With DFT-r2SCAN, we obtain for Sc2Hf2N (space group P4/mmm) (remark: the magnetic order is undecided) a site magnetic moment (max.) of 0.37 Bohr magnetons, a net magnetization of 0.00 T, a spin polarization ratio at the Fermi energy (absolute value) of 0.00 % and a min(E_non-FM) − EFM of -3 meV per magnetic atom.
Calculations on MgNi2O3 (space group Immm) with DFT-HSE06 yield a site magnetic moment (max.) of 1.68 Bohr magnetons, a net magnetization of 0.00 T and a min(E_non-FM) − EFM of -77 meV per magnetic atom.
With DFT-HSE06, we obtain for gadolinium titanium oxide (Gd2TiO5) (space group C2/c) a site magnetic moment (max.) of 6.84 Bohr magnetons, a net magnetization of 0.00 T and a min(E_non-FM) − EFM of -1 meV per magnetic atom.
Calculations on intermetallic VNi (space group I41/amd) with DFT-r2SCAN yield a site magnetic moment (max.) of 1.07 Bohr magnetons, a net magnetization of 0.76 T, a spin polarization ratio at the Fermi energy (absolute value) of 23 % and a min(E_non-FM) − EFM of 31.3 meV per magnetic atom.
Calculations on intermetallic FeNiAl2 (space group Fm-3m) with DFT-r2SCAN yield a site magnetic moment (max.) of 1.50 Bohr magnetons, a net magnetization of 0.00 T, a spin polarization ratio at the Fermi energy (absolute value) of 0.00 % and a min(E_non-FM) − EFM of -107.2 meV per magnetic atom.
Calculations on gallium vanadium oxide (GaVO2) (space group R-3m) with DFT-r2SCAN yield a site magnetic moment (max.) of 1.34 Bohr magnetons, a net magnetization of 0.00 T, a spin polarization ratio at the Fermi energy (absolute value) of 0.00 % and a min(E_non-FM) − EFM of -26 meV per magnetic atom.
Calculations on molybdenum nickel aluminum silicide (Mo4Ni6AlSi) (space group R-3m) with DFT-r2SCAN (remark: the magnetic order is undecided) yield a site magnetic moment (max.) of 0.34 Bohr magnetons, a net magnetization of 0.18 T, a spin polarization ratio at the Fermi energy (absolute value) of 3 % and a min(E_non-FM) − EFM of 0.0 meV per magnetic atom.
With r2SCAN+U, we obtain for CdMnTeO6 (space group P312) (remark: the magnetic order is undecided) a site magnetic moment (max.) of 2.62 Bohr magnetons, a net magnetization of 0.33 T and a min(E_non-FM) − EFM of 0.0 meV per magnetic atom.
With r2SCAN+rVV10, we obtain for BaPa2Re2N8 (space group Pmma) (remark: the magnetic order is undecided) a site magnetic moment (max.) of 0.14 Bohr magnetons, a net magnetization of 0.00 T, a spin polarization ratio at the Fermi energy (absolute value) of 0.00 % and a min(E_non-FM) − EFM of -0.1 meV per magnetic atom.
Calculations on iron arsenide (Fe5As4) (space group I4/m) with DFT-r2SCAN yield a site magnetic moment (max.) of 2.98 Bohr magnetons, a net magnetization of 1.00 T, a spin polarization ratio at the Fermi energy (absolute value) of 12 % and a min(E_non-FM) − EFM of 6.3 meV per magnetic atom.
With r2SCANh, we obtain for Sr15LaTa7TcO24N8 (space group P1) (remark: the magnetic order is undecided) a site magnetic moment (max.) of 1.60 Bohr magnetons and a net magnetization of 0.04 T.
Calculations on vanadium iron boride (VFeB6) (space group P63/mmc) with DFT-r2SCAN yield a site magnetic moment (max.) of 2.28 Bohr magnetons, a net magnetization of 0.00 T, a spin polarization ratio at the Fermi energy (absolute value) of 0.00 % and a min(E_non-FM) − EFM of -107 meV per magnetic atom.
Calculations on Mg3CoO4 (space group Pm-3m) with r2SCAN+U+rVV10 yield a site magnetic moment (max.) of 2.56 Bohr magnetons, a net magnetization of 0.00 T and a min(E_non-FM) − EFM of -93 meV per magnetic atom.
Calculations on manganese molybdenum nitride (Mn4MoN5) (space group R3m) with DFT-r2SCAN yield a site magnetic moment (max.) of 3.63 Bohr magnetons, a net magnetization of 0.00 T, a spin polarization ratio at the Fermi energy (absolute value) of 0.00 % and a min(E_non-FM) − EFM of -145 meV per magnetic atom.
With DFT-r2SCAN, we obtain for ordered Fe3Sb1.5As0.5 (space group P63/m) a site magnetic moment (max.) of 2.75 Bohr magnetons, a net magnetization of 1.05 T, a spin polarization ratio at the Fermi energy (absolute value) of 42 % and a min(E_non-FM) − EFM of 30 meV per magnetic atom.
With DFT-r2SCAN, we obtain for lanthanum manganese silicide (La3MnSi5) (space group P-62m) a site magnetic moment (max.) of 3.22 Bohr magnetons, a net magnetization of 0.15 T, a spin polarization ratio at the Fermi energy (absolute value) of 2 % and a min(E_non-FM) − EFM of 31 meV per magnetic atom.
Calculations on MnCu4Sn (space group F-43m) with DFT-r2SCAN yield a site magnetic moment (max.) of 4.25 Bohr magnetons, a net magnetization of 0.00 T, a spin polarization ratio at the Fermi energy (absolute value) of 0.00 % and a min(E_non-FM) − EFM of -54 meV per magnetic atom. As measured, it has an ordered moment of 4.7 μB (for Mn, at 22 K, by neutron diffraction).
With DFT-r2SCAN, we obtain for Y2Zn3 (space group Cmcm) (remark: the magnetic order is undecided) a site magnetic moment (max.) of 0.16 Bohr magnetons, a net magnetization of 0.05 T, a spin polarization ratio at the Fermi energy (absolute value) of 21 % and a min(E_non-FM) − EFM of 3 meV per magnetic atom.
With DFT-r2SCAN, we obtain for Gd2IrO6 (space group P212121) a site magnetic moment (max.) of 6.86 Bohr magnetons, a net magnetization of 0.00 T and a min(E_non-FM) − EFM of -17 meV per magnetic atom.
With DFT-r2SCAN, we obtain for intermetallic GdAl3 (space group Pm-3m) a site magnetic moment (max.) of 7.19 Bohr magnetons, a net magnetization of 0.00 T, a spin polarization ratio at the Fermi energy (absolute value) of 0.00 % and a min(E_non-FM) − EFM of -50 meV per magnetic atom.
Calculations on Mg4NbV4P15O48 (space group P1) with r2SCAN+U (remark: the magnetic order is undecided) yield a site magnetic moment (max.) of 2.26 Bohr magnetons, a net magnetization of 0.16 T and a min(E_non-FM) − EFM of 0.0 meV per magnetic atom.
Calculations on Li4Ge(C6H4O2N)(C6H4O3N)3·4H2O (space group P1) with r2SCAN+D4 (remark: the magnetic order is undecided) yield a site magnetic moment (max.) of 0.22 Bohr magnetons and a net magnetization of 0.03 T.
With DFT-r2SCAN, we obtain for cesium nickel palladium sulfide (CsNi6Pd9S2) (space group P-3) (remark: the magnetic order is undecided) a site magnetic moment (max.) of 0.95 Bohr magnetons, a net magnetization of 0.29 T, a spin polarization ratio at the Fermi energy (absolute value) of 47 % and a min(E_non-FM) − EFM of 0.0 meV per magnetic atom.
Calculations on γ-FeO(OH) (space group Cmc21) with r2SCAN+U yield a site magnetic moment (max.) of 3.97 Bohr magnetons, a net magnetization of 0.00 T and a min(E_non-FM) − EFM of -105 meV per magnetic atom. In experiments on FeO(OH) (α (goethite), Pnma), the ordered moment is 4 μB (for Fe). In experiments on FeO(OH) (goethite, Pnma), the saturation magnetisation is 0.0025 T (weak parasitic ferromagnetism, approximate).
Calculations on BaCa7Mn15BeP16 (space group Cm) with DFT-r2SCAN (remark: the magnetic order is undecided) yield a site magnetic moment (max.) of 3.93 Bohr magnetons, a net magnetization of 0.07 T and a min(E_non-FM) − EFM of -383 meV per magnetic atom.
With DFT-r2SCAN, we obtain for rock-salt MnO (space group Fm-3m) a site magnetic moment (max.) of 4.18 Bohr magnetons, a net magnetization of 0.00 T and a min(E_non-FM) − EFM of -117 meV per magnetic atom. Experimentally, it has an ordered moment of 4.58 μB (for Mn).
Calculations on KU2N2Te2 (space group I4/mmm) with DFT-r2SCAN yield a site magnetic moment (max.) of 1.39 Bohr magnetons, a net magnetization of 0.21 T, a spin polarization ratio at the Fermi energy (absolute value) of 100 % and a min(E_non-FM) − EFM of 6 meV per magnetic atom.
With DFT-r2SCAN, we obtain for rubidium copper fluoride (Rb3CuF6) (space group P21/c) a site magnetic moment (max.) of 1.22 Bohr magnetons, a net magnetization of 0.00 T and a min(E_non-FM) − EFM of -1 meV per magnetic atom.
Calculations on Mn11Ge8 (space group Pnma) with DFT-r2SCAN yield a site magnetic moment (max.) of 3.58 Bohr magnetons, a net magnetization of 1.42 T, a spin polarization ratio at the Fermi energy (absolute value) of 11 % and a min(E_non-FM) − EFM of 17 meV per magnetic atom. In the lab, it shows a saturation moment per atom of 0.029 μB (Mn11Cr8 type, ferromagnetic state above 150 K).
Calculations on cesium scandium telluride (CsSc6Te8) (space group P-3) with DFT-r2SCAN yield a site magnetic moment (max.) of 0.24 Bohr magnetons, a net magnetization of 0.05 T, a spin polarization ratio at the Fermi energy (absolute value) of 76 % and a min(E_non-FM) − EFM of 15 meV per magnetic atom.
With r2SCAN+rVV10, we obtain for Cs6OTe (space group R-3m) (remark: the magnetic order is undecided) a site magnetic moment (max.) of 0.01 Bohr magnetons, a net magnetization of 0.02 T and a spin polarization ratio at the Fermi energy (absolute value) of 14 %.
With r2SCAN+U, we obtain for nickel tantalum oxide (Ni5Ta3O12) (space group R-3) (remark: the magnetic order is undecided) a site magnetic moment (max.) of 1.67 Bohr magnetons.